Simulation summary

α-SnO [P4/nmm]
functional: r2SCAN+rVV10
formation energy: -1.45 eV per atom
lab value: formation enthalpy = -69.8 kcal/mol (298 K)

calcium acetylide-II
functional: RPBE
volume: 17.1 Å³ per atom
lab value: CaC2 (P-1): volume = 16.32 Å³/atom (diffraction)

CaSnZn2O4 [C2/m]
functional: DFT-LDA
remark: doubtful: it includes the strain energy of another functional's geometry
formation energy: -1.88 eV per atom

Cs2Ag2TiSe4 [P42/mcm], on the lattice of Cs2Ag2TiS4
functional: DFT (PBEsol)
hole mass (harmonic mean over directions): 0.453 m_e

Al9Cu2Ni2Ti2 [P3m1]
functional: DFT (PBEsol)
bulk modulus: 113 GPa

PtTi3Si4 [Pm], -2% uniaxial strain along [001]
functional: PET-OMat-S (machine-learned potential)
volume: 14.9 Å³ per atom

K2TaSbO6 [P4/mmm], +3% uniaxial strain along [110], other dimensions held
functional: DFT (PBEsol)
remark: doubtful: the gap is so narrow that the bands may be inverted
hole mass (harmonic mean over directions): 1.212 m_e

HfZrSi2O8 [P2]
functional: r2SCAN meta-GGA
mean distance from the Si site to its 6 nearest neighbours: 1.850 Å

CdCaO2 [P4/mmm]
functional: DFT (PBEsol)
volume: 14.3 Å³ per atom

Cs4GaVAs4 [I222], -3.6% biaxial strain in the (010) plane
functional: DFT (PBEsol)
volume: 33.7 Å³ per atom

RhHfGe [P-62m], +2% biaxial strain in the (0001) plane
functional: r2SCAN meta-GGA
density of states within about 0.2 eV of the Fermi level: 0.680 states/eV per atom
mean in-plane stress, positive in tension: 3.816 GPa

cubic BZO [Pm-3m], -2.25% biaxial strain in the (001) plane
functional: DFT (PBEsol)
volume: 14.4 Å³ per atom
lab value: unstrained BaZrO3 (Pm-3m): volume = 14.73 Å³/atom (diffraction)

MoNbCN [R3m], -3% biaxial strain in the (0001) plane
functional: DFT (PBE)
computed band gap: 0.00 eV

RuHfSn2O6 [Fm-3m]
functional: SCAN
remark: doubtful: the run may have ended in a false, metastable or unconverged electronic or spin state
density of states within about 0.2 eV of the Fermi level: 0.593 states/eV per atom
largest spin moment on one atom: 0.001 μB

W2GeSi3 [I4_1md]
functional: r2SCAN+rVV10
remark: doubtful
density of states within about 0.4 eV of the Fermi level: 0.121 states/eV per atom

Pb6S3SeTe2 [C2/m], +1.6% uniaxial strain along [100]
functional: DFT (PBE)
energy relative to the unstrained cell: 1.114 meV/atom
uniaxial stress, positive in tension: 0.749 GPa